Simulation summary

[HSE06 hybrid DFT] CrFe4Ir (F-43m), Co substituting for Ir, 1 in 4: DOS near EF (about ±0.4 eV) = 0.493 states/eV per atom, spin polarization near the Fermi level = -17.42 %, total spin magnetic moment of the cell = 65.78 μB, largest single-site spin moment (m_max) = 3.588 μB
[r2SCAN-L] AlGa5Sn (P4/mmm): DOS near EF (about ±0.4 eV) = 0.388 states/eV per atom
[GGA-PBEsol] CaHg, (110)-oriented film, about 10 Å thick, with Zn for the outermost Hg: average nearest-neighbor distance = 3.080 angstrom, thickness between the outermost atoms = 7.947 angstrom, nearest-neighbour distance from a substitution site to the rest of the slab = 3.050 angstrom
[optB88-vdW] NaBaAgSnSe4 (I-4), (100) surface, 7.4 Å film: calculated energy band gap = 1.64 eV
[SG4] Nb5GaSb2 (C2/c): DOS near EF (about ±0.4 eV) = 0.578 states/eV per atom
[MS1] Mg4Ta3TiN8 (R-3m), neutral Mg vacancy (site 2 of 2), 32-atom cell, from the pure elements (remark: doubtful: it includes the strain energy of another functional's geometry): defect formation enthalpy ΔHf = 2.04 eV
[r2SCAN meta-GGA] Y2Ni2Se (R-3m), (11-20) surface, 7.8 Å film: γ_surf = 1.37 J m⁻²
[r2SCAN meta-GGA] MoTa2 (P-3m1), (10-10) facet, 11.9 Å film: DOS near EF (about ±0.2 eV) = 0.897 states/eV per atom
[optB88-vdW] LaMgPd2 (R-3m), (10-10) facet, 7.8 Å film: DOS near EF (about ±0.2 eV) = 0.484 states/eV per atom
[r2SCAN meta-GGA] Ca2IrRhSi2 (P21/m): DOS near EF (about ±0.4 eV) = 0.454 states/eV per atom
[r2SCAN meta-GGA] Sr2Au3Ga (Pmm2), neutral Au-on-Ga antisite, 24-atom cell, from the pure elements: defect formation enthalpy ΔHf = -0.20 eV
[HSE06 hybrid DFT] GeS7Sb4 (P21/m), Cl_S center (site 6 of 7), 1 in 28: calculated width of the largest electronic gap close to EF = 1.354 eV, calculated ε(lowest unoccupied) − ε(highest occupied) = 0.000 eV
[r2SCAN meta-GGA] In3LaSe6Y2 (C2/m): formation enthalpy = -1.53 eV/atom
[GGA-PBEsol] AlNV3 (Cmcm): density ρ = 5.469 g/cm³, average nearest-neighbor distance = 2.087 angstrom, unit cell dimension a = 2.867 angstrom, b-axis lattice constant = 10.34 angstrom, c-axis lattice parameter = 7.941 angstrom, mean Al–neighbor distance (8 nearest neighbors) = 2.614 angstrom
[r2SCAN meta-GGA] Pt2Cu5Ge (Pbam), neutral Cu-on-Pt antisite, 32-atom cell: DOS near EF (about ±0.4 eV) = 0.323 states/eV per atom
[GGA-PBEsol] Mg2Nb2O7 (C2/m), (110) facet, 10.4 Å film: electron affinity = 4.02 eV
[GGA-PBEsol] VPt3 (Pm-3m), Ge substituting for V, 1 in 8: DOS near EF (about ±0.4 eV) = 0.981 states/eV per atom, spin polarization near the Fermi level = 57.82 %, largest single-site spin moment (m_max) = 1.421 μB
[GGA-PBEsol] Al3Ru2Zn (P4/mmm), (110) facet, 8.8 Å film: γ_surf = 1.81 J m⁻²
[r2SCAN meta-GGA] L12 Au3Cu, (311) facet, 3.6 Å film: work function Φ = 4.83 eV
[r2SCAN meta-GGA] AlAsGeSr2 (P21/m): mh* (harmonic average over directions) = 0.212 mₑ
[r2SCAN meta-GGA] YRhZn4 (F-43m), neutral Rh vacancy, 24-atom cell, from the pure elements: defect formation enthalpy ΔHf = 3.16 eV
[AM05] CoGeMn (P63/mmc): total spin magnetic moment of the cell = 35.51 μB, largest single-site spin moment (m_max) = 2.516 μB [measured: ordered moment 2.4 μB (hexagonal Ni2In-type, for Mn, NMR)]
[GGA-PBEsol] Ti2RuCoSi2 (Pmn21), (100) surface, 5.7 Å film: DOS near EF (about ±0.2 eV) = 0.539 states/eV per atom
[optB88-vdW] N2S2Sr5 (C2/m), (010) facet, 9.7 Å film: electron affinity = 2.52 eV
[GGA-PBEsol] A15 niobium-germanium (Pm-3n), Sc_Nb center, 16.7% Sc: DOS near EF (about ±0.4 eV) = 1.137 states/eV per atom
[HSE12s] HfNiSi (R-3m), (10-11) facet, 7.0 Å film: calculated energy band gap = 0.00 eV
[GGA-PBEsol] Ni4Pt5 (I4/mmm), (110) facet, 22.7 Å film: γ_surf = 2.21 J m⁻²
[r2SCAN+D3(BJ)] Bi2InO4F (C2/m), (010) surface, 3.4 Å film: γ_surf = 0.74 J m⁻²
[HSE06 hybrid DFT] ZrTi2N4 (Cmcm): DOS near EF (about ±0.4 eV) = 0.031 states/eV per atom
[PBEsol+DMFT] MnPt8 (I4/mmm): maximum PM-phase persistent d-shell moment = 3.900 μB, largest instantaneous d-shell magnetic moment = 4.014 μB
[r2SCAN meta-GGA] Cu2O2Sr (I41/amd): formation enthalpy = -1.55 eV/atom
[HSE06 hybrid DFT] CSi2Sn (Fmm2), (100) facet, 12.8 Å film: calculated energy band gap = 1.26 eV